{"formula": "barringerite (Fe₂P)", "xc": "optB88-vdW", "spin moment of Fe [μB]": 2.17, "experimental value": "ordered moment 1.7 μB (single crystal, for Fe, 77 K, polarized neutron diffraction at liquid-nitrogen temperature)"}
{"formula": "La3LuSe6", "sg": "Pnnm", "xc": "DFT (LDA)", "computed least direct gap [eV]": 0.11, "experimental value": "band gap 1.26 eV (powder, diffuse reflectance)"}